At the DFT-PBE level, IrCu (P-6m2) (ε = -2.25% along [1-100], all other strain components zero) shows a density of states N(E) averaged over approximately EF ± 0.2 eV of 1.143 states/eV per atom and an average Fermi velocity of 3.157 10⁵ m/s.

Experiment gives Ga2AlN3 (alloy, P63mc) a band gap of 4.09 eV (film, photoluminescence peak). At the DFT (LDA) level, Ga2AlN3 (P3m1) (uniaxial strain ε = +2.4% along [11-20]) shows a calculated direct band gap of 2.506 eV.

According to DFT (LDA), Pd2Ge (P6_3/mmc) (remark: doubtful: it includes the strain energy of another functional's geometry) has a formation energy per atom of -0.39 eV atom⁻¹.

According to DFT-r2SCAN, SnSi3Ge4 (P3m1) (+1.5% [0001]/[1-100] shear strain) has a calculated energy gap of 0.00 eV.

In the lab, MnS2 (hauerite, Pa-3) shows a density of 3.46 g/cm³ (specific gravity). According to DFT-PBEsol, MnS2 (Pnma) has a lattice constant a of 11.44 angstrom, a unit-cell parameter b of 3.256 angstrom, a lattice parameter c of 5.021 angstrom, a ρ_calc of 4.226 g/cc and an avg. NN distance rNN of 2.245 angstrom.

According to DFT (LDA), B2NP (R3m) (under biaxial strain of +1.6% in the (11-20) plane) has an atomic volume of 8.7 Å3/atom.

According to DFT-PBEsol, CsCaBr3 (P6_3/mmc) has an ε∞ (isotropic average) of 3.054, a static refractive index n(0) averaged over directions of 1.748 and an optical anisotropy Δn (ne − no) of 0.016.

According to DFT-PBE, corundum-type In2O3 (R-3c) (+3.6% biaxial strain in the (0001) plane, other dimensions held) has a directional harmonic mean hole mass ⟨1/mh*⟩⁻¹ of 2.772 m_e, a strain energy Es of 36.91 meV atom⁻¹ and a mean in-plane stress (negative in compression) of 11.75 GPa.

At the LAK level, FeCo3S8 (R-3) (under biaxial strain of +2% in the (0001) plane) shows a density of states N(E) averaged over approximately EF ± 0.4 eV of 0.369 states/eV per atom, a near-EF spin polarization of 68.99 % and a largest local spin magnetic moment μ_spin of 1.831 μB.

According to DFT-PBE, YVB3C (Pbam) has an atomic volume of 9.6 Å3/atom.

According to DFT-PBEsol, PdCuAuIn (F-43m) (at p = 5 GPa) has an atomic volume of 15.4 Å3/atom.

At the MACE-MPA-0+D3(BJ) (machine-learned potential) level, Mg2AsCl (P3m1) shows a formation energy per atom of -1.09 eV atom⁻¹.

According to MS2, A15 V3Pb (remark: doubtful: it includes the strain energy of another functional's geometry) has a formation energy per atom of 0.15 eV atom⁻¹.

At the PET-OMat-S (machine-learned potential) level, ZrHfSiGe (Pmmm) (remark: without LO-TO splitting) shows a maximum zone-center phonon frequency (no LO-TO splitting) of 330 1/cm.

According to MACE-MPA-0 (machine-learned potential), RuAl2 (I4/mmm) has a Hill shear modulus of 113.5 GPa, an isotropic Young's modulus in the Voigt–Reuss–Hill (VRH) scheme of 280.0 GPa, a C11 of 273.2 GPa, a C12 of 127.4 GPa, a C13 of 113.2 GPa and a C33 of 322.1 GPa.

As measured, NiSi (Pmmn) has a = 3.021 Å (synchrotron powder XRD, on the paper's own axes). As measured, NiSi (Pnma) has a density of 5.92 g/cm³. According to DFT-PBEsol, NiSi (Pmmn) has a lattice constant a of 2.963 angstrom, a unit-cell parameter b of 3.264 angstrom, a lattice parameter c of 4.677 angstrom, a ρ_calc of 6.372 g/cc and an avg. NN distance rNN of 2.334 angstrom.

Experimentally, PbTiO3 (P4mm) has a volume of 12.66 Å³/atom (90 K, diffraction). According to DFT (LDA), cubic perovskite PbTiO3 (input space group Pmmm, No. 47) has an atomic volume of 11.7 Å3/atom.

At the DFT-PBEsol level, MgZn3O4 (P3m1) (-1% biaxial strain in the (0001) plane) (remark: without LO-TO splitting) shows a maximum zone-center phonon frequency (no LO-TO splitting) of 597 1/cm.

According to revTPSS, rock-salt InN (Fm-3m) (remark: doubtful) has a density of states N(E) averaged over approximately EF ± 0.2 eV of 0.013 states/eV per atom.

At the DFT-PBEsol level, Ru3Pt (P-6m2) (under biaxial strain of -0.5% in the (0001) plane) shows a density of states N(E) averaged over approximately EF ± 0.2 eV of 1.039 states/eV per atom, a strain energy Es of 1.451 meV atom⁻¹ and a mean in-plane stress (negative in compression) of -3.196 GPa.

In experiments on Pt (Fm-3m), the C11 is 347 GPa (cubic, single crystal, 298 K), the C12 is 251 GPa (cubic, single crystal, 298 K) and the C44 is 76.5 GPa (single crystal, 300 K). At the vdW-DF level, Pt (Fm-3m) shows a density of states at the Fermi level of 2.288 states/eV per atom, an average Fermi velocity of 3.531 10⁵ m/s, a C11 of 233.0 GPa, a C12 of 192.0 GPa and a C44 of 52.38 GPa.

At the MACE-MPA-0 (machine-learned potential) level, Sc3BN4 (Pm) (at p = 3 GPa) (remark: doubtful: it relaxed to a cell whose proportions differ from the given one's by over 8%) shows an atomic volume of 13.0 Å3/atom.

At the optB88-vdW level, TaGa (P4/mmm) shows a formation energy per atom of -0.05 eV atom⁻¹.

At the DFT-PBEsol level, Zn3Al2O6 (R3m) shows a ρ_calc of 4.970 g/cc, an avg. NN distance rNN of 1.924 angstrom, a lattice constant a of 3.110 angstrom, a lattice parameter c of 41.42 angstrom and a mean distance between the Al site and its first-shell neighbors of 1.936 angstrom.